DFT results

Crystal & Space group & Case & Functional & Remark & Result & observed \\
\hline
Ag1 Al2 Li1 Se3 Te1 & P1, triclinic & - & PBE0 & - & calculated lowest direct band-gap energy E$_{dir}$ 3.587 eV & - \\
Be1 Ge1 Hg1 S4 & I$\bar{4}$, tetragonal & - & HISS & - & calculated lowest direct band-gap energy E$_{dir}$ 3.248 eV; VRH shear modulus G 30.48 GPa; Hill Young's modulus E$_H$ 77.10 GPa; c$_{11}$ 82.82 GPa; c$_{12}$ 37.48 GPa; c$_{13}$ 43.47 GPa & - \\
Pb4 S2 Te3 Zn1 & R3m, rhombohedral & - & HSE & - & calculated lowest direct band-gap energy E$_{dir}$ 1.317 eV & - \\
Ca1 Pb1 Sr2 Te4 & P2/m, monoclinic & ε = +1.5% along [001], all other strain components zero & HSE & - & calculated lowest direct band-gap energy E$_{dir}$ 2.803 eV; elastic strain energy 1.608 meV atom⁻¹; uniaxial stress (tension positive) 0.951 GPa & - \\
ZnHg3Te4 & R3m & - & HSE & - & calculated lowest direct band-gap energy E$_{dir}$ 0.298 eV & - \\
Ge3 S4 Sn1 & Pm, monoclinic & - & GW (G0W0 from PBEsol) & - & calculated lowest direct band-gap energy E$_{dir}$ 1.670 eV & Ge0.75Sn0.25S (Pnma): smallest direct gap = 1.43 eV (nanostructure, diffuse reflectance) \\
Ga1 In1 Li2 Se4 & I$\bar{4}$, tetragonal & uniaxial strain ε = +3% along [001] & HSE & - & calculated lowest direct band-gap energy E$_{dir}$ 2.830 eV & - \\
Zn5SeTe4 & I-4 & - & PBE0-1/3 & - & calculated lowest direct band-gap energy E$_{dir}$ 3.351 eV & - \\
Be1 Te2 Zn1 & P$\bar{4}$m2, tetragonal & ε = +1.6% along [110], all other strain components zero & HSE & - & calculated lowest direct band-gap energy E$_{dir}$ 2.823 eV & - \\
As1 B2 N1 & P$\bar{4}$m2, tetragonal & - & HSE & - & calculated lowest direct band-gap energy E$_{dir}$ 0.929 eV & - \\
Ag1 Cu1 Ga2 Se4 & I$\bar{4}$2m, tetragonal & fixed AgCuAl$_2$Se$_4$ cell & HISS+SOC & - & calculated lowest direct band-gap energy E$_{dir}$ 1.258 eV & - \\
magnesium metagermanate (MgGeO$_3$) & R32, rhombohedral & - & GW (G0W0 from HSE06) & - & calculated lowest direct band-gap energy E$_{dir}$ 6.265 eV & MgGeO3 (Pbca): optical gap = 5.68 eV (polycrystal, 295 K, diffuse reflectance) \\
Cd1 Cu2 Hf1 Se2 Te2 & Fmm2, orthorhombic & - & HISS & - & calculated lowest direct band-gap energy E$_{dir}$ 2.054 eV & - \\
Cd3 S4 Se1 Zn2 & Cm, monoclinic & - & HSE & - & calculated lowest direct band-gap energy E$_{dir}$ 2.262 eV & - \\
barium molybdate (BaMoO$_4$) & Cmcm, orthorhombic & fixed SrMoO$_4$ cell & HSE & - & calculated lowest direct band-gap energy E$_{dir}$ 5.331 eV & unstrained BaMoO4 (scheelite, I41/a): optical gap = 4.5 eV (powder, ball-milled 5 h at 500 rpm, crystallite size 24 nm, UV-Vis absorption) \\
magnesium selenide (MgSe) & R3m, rhombohedral & uniaxial strain ε = -0.8% along [1$\bar{1}$00] & HSE & - & calculated lowest direct band-gap energy E$_{dir}$ 3.681 eV & unstrained MgSe (zinc blende, F-43m): band gap = 4.05 eV (300 K) \\
In4 N3 P1 & I$\bar{4}$2m, tetragonal & - & HSE & - & calculated lowest direct band-gap energy E$_{dir}$ 0.287 eV & - \\
Y2TeH4 & R-3m & on the lattice of La2TeH4 & HSE & - & calculated lowest direct band-gap energy E$_{dir}$ 2.262 eV & - \\
Cd2 Cl3 I3 & C2, monoclinic & biaxial ε$_∥$ = +3%, (001) plane & sX-LDA & - & calculated lowest direct band-gap energy E$_{dir}$ 3.163 eV & - \\
C2 Si1 Ti1 & P3m1, trigonal & at a pressure of 6 GPa & HSE & - & calculated lowest direct band-gap energy E$_{dir}$ 1.706 eV & - \\
As1 La2 O2 Sb1 Zn2 & P4mm, tetragonal & biaxial ε$_∥$ = +0.8%, (001) plane & HSE & - & calculated lowest direct band-gap energy E$_{dir}$ 0.845 eV; elastic strain energy 1.258 meV atom⁻¹; mean in-plane stress (negative in compression) 1.221 GPa & - \\
layered perovskite strontium orthotitanate & - & applied [001]–[110] shear of +2.25% & HSE & - & calculated lowest direct band-gap energy E$_{dir}$ 3.647 eV & - \\
Ca2 Cd1 O6 Se1 & R$\bar{3}$, rhombohedral & - & r²SCAN & - & calculated lowest direct band-gap energy E$_{dir}$ 2.435 eV & - \\
Hg2 Mg2 Se3 Te1 & R3m, rhombohedral & biaxial ε$_∥$ = -2%, (11$\bar{2}$0) plane & LDA & doubtful: the gap is so narrow that the bands may be crossed or inverted & calculated lowest direct band-gap energy E$_{dir}$ 0.073 eV & - \\